{"formula": "rock-salt SnSe", "sg": "Fm-3m", "xc": "LDA", "polycrystalline shear modulus in the Voigt-Reuss-Hill approximation [GPa]": 34.49, "modulus of elasticity (Hill average) [GPa]": 86.86, "C11 [GPa]": 158.1, "C12 [GPa]": 11.20, "C44 [GPa]": 19.66, "Poisson's ratio (Hill)": 0.259, "observed": "SnSe (Pnma): shear modulus 9.7 GPa (ultrasonic pulse echo), Young's modulus 26.4 GPa (ultrasonic pulse echo); SnSe (α, Pnma): Poisson's ratio 0.22"}
{"formula": "Be7Mg", "sg": "P-6m2, hexagonal", "xc": "PET-OMAD-S (machine-learned potential)", "polycrystalline shear modulus in the Voigt-Reuss-Hill approximation [GPa]": 78.37, "modulus of elasticity (Hill average) [GPa]": 184.0, "highest Γ-point phonon frequency of the simulation cell [cm-1]": 617.7, "Poisson's ratio (Hill)": 0.174, "polycrystalline longitudinal elastic wave velocity v_l [km/s]": 10.25, "aggregate shear-wave velocity V_S [km/s]": 6.441}
{"formula": "stishovite (silicon(IV) oxide)", "sg": "P42/mnm, tetragonal", "xc": "GGA-PBEsol", "polycrystalline shear modulus in the Voigt-Reuss-Hill approximation [GPa]": 211.3, "modulus of elasticity (Hill average) [GPa]": 511.4, "C11 [GPa]": 424.8, "C12 [GPa]": 199.9, "C13 [GPa]": 184.4, "C33 [GPa]": 716.3, "observed": "shear modulus 220.3 GPa (single crystal, Hill average of measured single-crystal constants), Young's modulus 536.2 GPa (single crystal, Hill average of measured single-crystal constants), C11 453 GPa (stishovite (rutile structure), 298 K), C12 211 GPa (stishovite (rutile structure), 298 K), C13 203 GPa (stishovite (rutile structure), 298 K), C33 776 GPa (stishovite (rutile structure), 298 K)"}
{"formula": "TaW2", "sg": "I4/mmm, tetragonal", "xc": "PET-OMAD-S (machine-learned potential)", "polycrystalline shear modulus in the Voigt-Reuss-Hill approximation [GPa]": 94.72, "modulus of elasticity (Hill average) [GPa]": 252.4, "C11 [GPa]": 379.3, "C12 [GPa]": 192.2, "C13 [GPa]": 189.0, "C33 [GPa]": 358.2}
{"formula": "vacancy-ordered double perovskite cesium hexachloroplatinate(IV)", "sg": "Fm-3m, cubic", "xc": "GGA-PBEsol", "polycrystalline shear modulus in the Voigt-Reuss-Hill approximation [GPa]": 6.74, "modulus of elasticity (Hill average) [GPa]": 16.96, "C11 [GPa]": 18.94, "C12 [GPa]": 8.09, "C44 [GPa]": 7.79}
{"formula": "Ca3MgS4", "sg": "Pm-3m", "xc": "PET-OMAD-S (machine-learned potential)", "polycrystalline shear modulus in the Voigt-Reuss-Hill approximation [GPa]": 42.25, "modulus of elasticity (Hill average) [GPa]": 103.1, "highest Γ-point phonon frequency of the simulation cell [cm-1]": 279.7, "E_mix (ref. CaS and MgS, both Fm-3m) [meV/atom]": 45.52, "Poisson's ratio (Hill)": 0.220, "polycrystalline longitudinal elastic wave velocity v_l [km/s]": 6.643}
{"formula": "elemental silicon (Si)", "case": "at 2 GPa", "xc": "GGA-PBEsol", "polycrystalline shear modulus in the Voigt-Reuss-Hill approximation [GPa]": 62.16, "modulus of elasticity (Hill average) [GPa]": 155.0, "C11 [GPa]": 165.1, "C12 [GPa]": 70.81, "C44 [GPa]": 74.81, "observed": "Si (Fd-3m) at ambient pressure: shear modulus 68.1 GPa (isotropic-solid value), Young's modulus 165 GPa (bulk), C11 165.6 GPa (300 K); Si (diamond, Fd-3m): C12 63.93 GPa (298 K, p-type, 410 ohm cm, ultrasound); Si (diamond, Fd-3m) at ambient pressure: C44 79.6 GPa (single crystal, pure)"}
{"formula": "MoN2Ti", "sg": "P-6m2, hexagonal", "xc": "MACE-MPA-0 (machine-learned potential)", "polycrystalline shear modulus in the Voigt-Reuss-Hill approximation [GPa]": 140.6, "modulus of elasticity (Hill average) [GPa]": 371.5, "C11 [GPa]": 580.6, "C12 [GPa]": 240.0, "C13 [GPa]": 189.9, "C33 [GPa]": 723.8}
{"formula": "BGaPSb", "sg": "P3m1, trigonal", "xc": "MACE-MPA-0+D3(BJ) (machine-learned potential)", "polycrystalline shear modulus in the Voigt-Reuss-Hill approximation [GPa]": 40.16, "modulus of elasticity (Hill average) [GPa]": 103.5, "C11 [GPa]": 152.4, "C12 [GPa]": 68.15, "C13 [GPa]": 34.94, "C33 [GPa]": 155.4}
{"formula": "LiAl", "sg": "Fd-3m", "case": "on the lattice of LiZn", "xc": "PET-OMAD-S (machine-learned potential)", "polycrystalline shear modulus in the Voigt-Reuss-Hill approximation [GPa]": 43.77, "modulus of elasticity (Hill average) [GPa]": 110.2, "C11 [GPa]": 105.0, "C12 [GPa]": 62.07, "C44 [GPa]": 70.27, "Poisson's ratio (Hill)": 0.259}
{"formula": "Al3BN2P2", "sg": "P-4m2, tetragonal", "case": "+0.8% uniaxial deformation along [001]", "xc": "GGA-PBEsol", "polycrystalline shear modulus in the Voigt-Reuss-Hill approximation [GPa]": 93.08, "modulus of elasticity (Hill average) [GPa]": 231.5, "C11 [GPa]": 302.0, "C12 [GPa]": 42.38, "C13 [GPa]": 112.2}
{"formula": "AsIn2Sb", "sg": "P-4m2, tetragonal", "xc": "PET-OMAD-S (machine-learned potential)", "polycrystalline shear modulus in the Voigt-Reuss-Hill approximation [GPa]": 21.58, "modulus of elasticity (Hill average) [GPa]": 55.80, "highest Γ-point phonon frequency of the simulation cell [cm-1]": 198.5, "E_mix (ref. InAs and InSb, both F-43m) [meV/atom]": 17.36, "Poisson's ratio (Hill)": 0.293, "polycrystalline longitudinal elastic wave velocity v_l [km/s]": 3.614}
{"formula": "stannous telluride (SnTe)", "sg": "R3m, rhombohedral", "xc": "GGA-PBEsol", "polycrystalline shear modulus in the Voigt-Reuss-Hill approximation [GPa]": 30.73, "modulus of elasticity (Hill average) [GPa]": 75.66, "C11 [GPa]": 86.69, "C12 [GPa]": 18.80, "C13 [GPa]": 35.51, "C33 [GPa]": 69.08, "observed": "SnTe (Fm-3m): shear modulus 19.7 GPa (ultrasonic pulse echo), Young's modulus 51.2 GPa (ultrasonic pulse echo)"}
{"formula": "GeSiSn2", "sg": "P-4m2, tetragonal", "case": "+2% uniaxial deformation along [001]", "xc": "GGA-PBEsol", "polycrystalline shear modulus in the Voigt-Reuss-Hill approximation [GPa]": 32.34, "modulus of elasticity (Hill average) [GPa]": 80.92, "C11 [GPa]": 102.5, "C12 [GPa]": 24.04, "C13 [GPa]": 36.64, "C33 [GPa]": 88.34}
{"formula": "InN3ScY", "sg": "P3m1, trigonal", "xc": "GGA-PBEsol", "polycrystalline shear modulus in the Voigt-Reuss-Hill approximation [GPa]": 105.1, "modulus of elasticity (Hill average) [GPa]": 265.1, "C11 [GPa]": 353.7, "C12 [GPa]": 112.4, "C13 [GPa]": 97.62}
{"formula": "AlN2Ta", "sg": "P3m1, trigonal", "xc": "MACE-MPA-0 (machine-learned potential)", "polycrystalline shear modulus in the Voigt-Reuss-Hill approximation [GPa]": 69.96, "modulus of elasticity (Hill average) [GPa]": 190.2, "C11 [GPa]": 339.6, "C12 [GPa]": 195.6, "C13 [GPa]": 164.2, "C33 [GPa]": 308.9}